DFT results

According to rigid-ion Morse (force field), Mg$_2$SiO$_4$ in Fd$\bar{3}$m (-1.2% biaxial strain in the (001) plane) has an average volume per atom of 10 A^3/atom. As measured, unstrained Mg2SiO4 (Fd-3m) has a volume of 9.36 Å³/atom (diffraction). According to r2SCAN+SOC, NiAlGe in F$\bar{4}$3m has an average volume per atom of 15 A^3/atom. According to r2SCAN+D4+SOC, Cd$_2$BeSeTe$_2$ in Imm2 has an average volume per atom of 28 A^3/atom. According to PBEsol, SnSiC in P$\bar{3}$m1 has an average volume per atom of 18 A^3/atom. According to HSE12, Co$_2$Si$_2$Ge in P$\bar{3}$m1 has an average volume per atom of 12 A^3/atom. According to mBEEF, Ga2AlN3 in I-4m2 (-1.5% biaxial strain in the (110) plane) has an average volume per atom of 11 A^3/atom. According to rVV10, LaFCl$_2$ in P6$_3$/mmc has an average volume per atom of 24 A^3/atom. At the HSE06 level, SrAg$_3$Ga$_2$ in P6/mmm shows an average volume per atom of 21 A^3/atom. According to SOGGA11, CuHgInS$_3$ in P1 has an average volume per atom of 24 A^3/atom. According to optPBE-vdW, Hf$_4$CoMg in P4/mmm has an average volume per atom of 20 A^3/atom. According to PET-OMat-S (machine-learned potential), HgIn2Se4 in P-42m has an average volume per atom of 31 A^3/atom. When HgIn2Se4 (I-4) is measured, the volume is 28.00 Å³/atom (diffraction). At the LDA level, BaCu2Al in R-3m (+0.75% uniaxial strain along [0001]) shows an average volume per atom of 22 A^3/atom. According to PET-MAD-S 1.6 (machine-learned potential), AgBO2 in I-42d has an average volume per atom of 9 A^3/atom. According to HISS, ordered PbS$_{0.25}$Se$_{0.5}$Te$_{0.25}$ in Cmmm has an average volume per atom of 30 A^3/atom. At the r2SCAN level, TaVIr$_2$O$_8$ in Immm shows an average volume per atom of 11 A^3/atom. At the PET-OMat-S (machine-learned potential) level, B2 HfNi shows an average volume per atom of 16 A^3/atom. At the SOGGA11 level, MgTiPtIr in F$\bar{4}$3m shows an average volume per atom of 15 A^3/atom. According to PET-MAD-S 1.6 (machine-learned potential), HfTi2Ru3Al6 in Imm2 has an average volume per atom of 15 A^3/atom. At the r2SCAN+rVV10+SOC level, Al4TeSeS2 in R3m (at 2 GPa) shows an average volume per atom of 23 A^3/atom. According to PBEsol, PtB in Pnma has an average volume per atom of 11 A^3/atom. Experiment gives PtB (P63/mmc) a volume of 9.91 Å³/atom (diffraction). At the LAK level, rock-salt ZrN in Fm$\bar{3}$m (-1.6% biaxial strain in the (111) plane) shows an average volume per atom of 12 A^3/atom. In experiments on unstrained ZrN (Fm-3m), the volume is 11.99 Å³/atom (diffraction). At the LDA level, LuVO4 in Cmcm shows an average volume per atom of 14 A^3/atom. Measurements on LuVO4 (I41/amd) find a volume of 12.80 Å³/atom (298 K, diffraction). According to PBEsol, HgP$_2$ in C2/m (remark: doubtful) has an average volume per atom of 20 A^3/atom. According to r2SCAN, Hf4W in I4/m has an average volume per atom of 21 A^3/atom.